{"compound": "La2YAlO6", "space_group": "P4/mmm", "method": "AM05", "effective mass of electrons [m_e]": 0.61}
{"compound": "MnBr2", "space_group": "C2/m, no. 12", "method": "HSEsol", "calculated bandgap [eV]": 4.27, "measured": "MnBr2 (P-3m1): band gap = 4.4 eV (film, 1 layer, 1.7 K, scanning tunnelling spectroscopy)"}
{"compound": "hexagonal CsMgCl3", "space_group": "P63/mmc", "system": "+1.5% uniaxial strain along [0001]", "method": "HSE03", "calculated bandgap [eV]": 6.16, "measured": "unstrained CsMgCl3 (P63/mmc): band gap = 8.5 eV"}
{"compound": "Zn4SnSe4Te", "space_group": "R3m", "method": "rev-vdW-DF2", "effective mass of electrons [m_e]": 0.12}
{"compound": "CdIn2Se2Te2", "space_group": "C2, no. 5", "method": "GGA-PBE", "a-axis lattice constant [Å]": 8.653, "unit-cell parameter b [Å]": 12.13, "cell length c [Å]": 6.194, "ρ_calc [g cm⁻³]": 5.334, "nearest-neighbor distance averaged over all atoms [Å]": 2.708, "lattice parameter β (conventional cell) [degrees]": 133.7}
{"compound": "MgCd2ZnS4", "space_group": "Pm, no. 6", "system": "+2.4% biaxial strain in the (001) plane", "method": "PET-OMat-S (machine-learned potential)", "energy relative to the unstrained structure [meV atom⁻¹]": 7.489, "average in-plane stress (tensile positive) [GPa]": 2.056}
{"compound": "GaB3N2P2", "space_group": "Pmm2", "system": "at 8 GPa", "method": "rVV10", "mean atomic volume [Å³ per atom]": 12.0}
{"compound": "rhombohedral BiFeO3", "system": "at 4.5 GPa", "method": "r²SCAN", "largest atomic spin magnetic moment [μ_B]": 3.956, "measured": "BiFeO3 (R3c) at ambient pressure: ordered moment = 3.8 μB (for Fe, approximate)"}
{"compound": "ZrNbRu2Si2", "space_group": "Pm", "system": "-1% biaxial strain in the (010) plane", "method": "r²SCAN", "a-axis lattice constant [Å]": 6.484, "unit-cell parameter b [Å]": 3.807, "cell length c [Å]": 11.07, "ρ_calc [g cm⁻³]": 8.066, "nearest-neighbor distance averaged over all atoms [Å]": 2.532, "minimum first-shell coordination distance d_min of Si [Å]": 2.429}
{"compound": "Zn2SSe", "space_group": "R3m, no. 160", "system": "+1.2% uniaxial strain along [0001]", "method": "GGA-PBEsol", "lowest ω_opt(Γ) (< 0 if imaginary) [1/cm]": 61.05, "ε∞ (isotropic average)": 6.736, "direction-averaged n(0)": 2.595}
{"compound": "W2Se3S", "system": "two-dimensional crystal", "method": "HSE06@PBE", "calculated Eg (direct) [eV]": 2.076}
{"compound": "HgPb2TeO6", "space_group": "Fm-3m, no. 225", "method": "r²SCAN", "mean atomic volume [Å³ per atom]": 14.5}
{"compound": "MgCoF4", "space_group": "Cmmm, no. 65", "method": "GGA-PBEsol", "E_f [eV atom⁻¹]": -2.55}
{"compound": "NbTaN2", "space_group": "P-6m2, no. 187", "system": "P-6m2 order with 62% unlike pairs", "method": "GGA-PBEsol", "N(E) within ~0.4 eV of EF [states/eV per atom]": 0.119, "energy relative to the P-6m2 ordering with 25% unlike pairs [meV atom⁻¹]": 0.351}
{"compound": "In2GaAlO6", "space_group": "Cm, no. 8", "system": "+2.4% uniaxial strain along [100]", "method": "MACE-MPA-0 (machine-learned potential)", "energy relative to the unstrained structure [meV atom⁻¹]": 1.927, "σ (uniaxial, tension positive) [GPa]": 2.067}
{"compound": "wurtzite CuI", "space_group": "P63mc, no. 186", "system": "+1.6% uniaxial strain along [0001]", "method": "MACE-MPA-0+D3(BJ) (machine-learned potential)", "mean atomic volume [Å³ per atom]": 26.8, "measured": "unstrained CuI (P63mc): volume = 28.51 Å³/atom (diffraction)"}
{"compound": "LuGaAl2O6", "space_group": "R3, no. 146", "method": "MACE-MPA-0 (machine-learned potential)", "remark": "without LO-TO splitting", "highest phonon wavenumber at q = 0 (without LO–TO splitting) [1/cm]": 698}
{"compound": "WTiV2O8", "space_group": "Pm, no. 6", "system": "+3.6% shear strain between [010] and [001]", "method": "r²SCAN", "N(E) within ~0.4 eV of EF [states/eV per atom]": 0.297, "spin polarization P close to the Fermi level [%]": 80.01, "largest atomic spin magnetic moment [μ_B]": 1.636}
{"compound": "CsAs4F13", "space_group": "I-4", "method": "r²SCAN", "E_f [eV atom⁻¹]": -2.40}
{"compound": "Ga3AlP4", "space_group": "P3m1", "method": "HSE06@PBE", "calculated bandgap [eV]": 2.16}
{"compound": "ScInGa2O6", "space_group": "R3, no. 146", "method": "MACE-MPA-0 (machine-learned potential)", "B0 [GPa]": 177}
{"compound": "6R-PbI2", "method": "LDA", "calculated bandgap [eV]": 2.05, "measured": "PbI2 (P-3m1): band gap = 2.3 eV"}
{"compound": "Si2CGe", "space_group": "I-42d, no. 122", "system": "+1% biaxial strain in the (001) plane", "method": "GGA-PBEsol", "energy relative to the unstrained structure [meV atom⁻¹]": 2.075, "average in-plane stress (tensile positive) [GPa]": 2.250}
{"compound": "In2GeSnO7", "space_group": "Cm", "method": "GGA-PBEsol", "calculated bandgap [eV]": 1.68}
{"compound": "Cd2SeTe", "space_group": "P-4m2, no. 115", "system": "+1% biaxial strain in the (001) plane", "method": "HSE06@PBE", "calculated Eg (direct) [eV]": 1.242}
{"compound": "K2PdC2", "space_group": "P-3m1", "method": "GGA-PBEsol", "mean atomic volume [Å³ per atom]": 23.2}
{"compound": "2H-WSe2", "space_group": "P63/mmc", "system": "+2% biaxial strain in the (0001) plane, other dimensions held", "method": "optB88-vdW", "calculated Eg (direct) [eV]": 1.242, "measured": "unstrained WSe2 (P63/mmc): smallest direct gap = 1.69 eV (0 K, reflectance of the A exciton)"}
{"compound": "FeCrB7C", "space_group": "Pm", "method": "GGA-PBE", "remark": "doubtful: it includes the strain energy of another functional's geometry", "E_f [eV atom⁻¹]": -0.09}
{"compound": "MoCrO6", "space_group": "Amm2", "method": "rev-vdW-DF2", "calculated Eg (direct) [eV]": 1.935}
{"compound": "Zr2SnSiO8", "space_group": "I-4m2", "system": "+2% biaxial strain in the (001) plane", "method": "CHGNet 0.3.0+D3(BJ) (machine-learned potential)", "mean atomic volume [Å³ per atom]": 12.7}
{"compound": "La2AlRuO6", "space_group": "R-3, no. 148", "method": "GGA-PBE", "remark": "doubtful: the average over energy may be far from the value at the Fermi level itself, and can even change the other way", "N(E) within ~0.2 eV of EF [states/eV per atom]": 0.472}
{"compound": "Ge3Si3N8", "space_group": "R3, no. 146", "system": "-1.2% biaxial strain in the (0001) plane", "method": "LDA", "calculated bandgap [eV]": 3.06}